Simulation summary

Mg2Sc2MoWO8 in C2/m by DFT-r2SCAN (remark: not the ground state) -> maximum site-projected spin moment 1.584 μB
Be2Pb2P3Sb in C2 by optB88-vdW (remark: doubtful: it includes the strain energy of another functional's geometry) -> formation enthalpy 0.00 eV per atom
GeSi7 in #146 by PET-OMAD-S (machine-learned potential) -> shear modulus (VRH average) 40.89 GPa, Young's modulus (Voigt–Reuss–Hill average) 105.0 GPa, elastic stiffness constant C11 134.1 GPa, elastic stiffness constant C12 51.91 GPa, elastic stiffness constant C13 56.94 GPa, elastic stiffness constant C33 130.9 GPa
BiIn3Sb4O12 in #1 by DFT-PBEsol -> volume 18.0 A^3/atom
layered hexagonal MoMgN2, +2.25% shear, axes [0001] and [11-20] by DFT-r2SCAN (remark: without LO-TO splitting) -> top zone-centre optical mode 795 cm^-1
MnCoPtNi in Pmmm, +1.5% biaxial strain in the (001) plane, other dimensions held by PBEsol+DMFT -> maximum long-time d-shell magnetic moment in the paramagnetic phase 3.784 μB, largest instantaneous d-shell moment m_inst 3.908 μB
delafossite CuScO2 in #166 by DFT (LDA) -> volume 12.1 A^3/atom [measured: volume = 12.75 Å³/atom (diffraction)]
Ti4AuZn in P4/mmm by DFT-HSE06 -> calculated bandgap 0.00 eV
NiB in #63 by DFT (LDA) -> near-Fermi-level density of states (DOS, window half-width ≈ 0.2 eV) 0.270 states/eV per atom, average band velocity magnitude at E_F 4.939 10⁵ m/s
PbO2 in #87, uniaxial strain ε = -1.5% along [110] by DFT-HSE06 -> unit cell dimension c 3.354 Å, density 7.652 g cm⁻³, average distance from each atom to its closest neighbor 2.150 Å, distance from lead to the closest atom in its first coordination shell 2.141 Å, first-shell Pb bond distance (max.) 2.206 Å, mean transverse strain ε_trans 0.474 % [measured: unstrained PbO2 (phase not stated): density = 9375 kg/m³ (tetragonal)]
PdYLiSi in #216 by MACE-MPA-0 (machine-learned potential) -> minimum optical phonon frequency ω_min at the Γ point (imaginary modes negative) 124.7 cm^-1
FeLu2KSe6 in #148 by DFT-PBEsol -> volume 26.0 A^3/atom
In5As4Sb in #160, at a pressure of 0.5 GPa by DFT-HSE06 -> calculated bandgap 0.00 eV
TiAg2BeSe4 in #82 by DFT-PBEsol -> calculated lowest direct band-gap energy E_dir 1.312 eV
Mo2ScInO8 in #164 by DFT (LDA) -> average electronic part of the relative permittivity 3.849, mean long-wavelength refractive index 1.962, optical anisotropy Δn (n_e − n_o) -0.117
PtSnTiS6 in #146 by HSE06+D3(BJ) -> CBM effective mass 1.10 m₀
Mo5Ta in #65, under biaxial strain of -1% in the (001) plane by PET-OMAD-S (machine-learned potential) -> strain-induced change in total energy 3.418 meV atom⁻¹, mean in-plane normal stress in the tension-positive convention -3.564 GPa
SnTi2Sr3O9 in #164 by DFT-r2SCAN -> a 5.596 Å, unit cell dimension c 6.862 Å, density 5.544 g cm⁻³, average distance from each atom to its closest neighbor 2.119 Å, distance from oxygen to the closest atom in its first coordination shell 1.941 Å, first-shell O bond distance (max.) 2.030 Å
LuHfN in P-6m2, on the lattice of ScHfN by LDA (VWN) -> near-Fermi-level density of states (DOS, window half-width ≈ 0.2 eV) 0.361 states/eV per atom
ZnCd2Se3 in #36 by DFT-r2SCAN -> formation enthalpy -0.78 eV per atom
Ge2SSe3 in Pm, on the lattice of Hf2SSe3 by HSE06+D3(BJ) -> calculated bandgap 0.73 eV
InAlNi8Sc2 in #71 by DFT-r2SCAN -> avg. distance from In to its 8 NNs 2.543 Å
Cu2BeCl4 in #121 by DFT-PBEsol (remark: without LO-TO splitting) -> top zone-centre optical mode 538 cm^-1
FeSr2O2F2 in #139, -3.6% strain along the [110] axis, no transverse cell relaxation by DFT-PBEsol (remark: doubtful) -> strain-induced change in total energy 9.311 meV atom⁻¹, axial stress under uniaxial loading (tensile positive) -6.117 GPa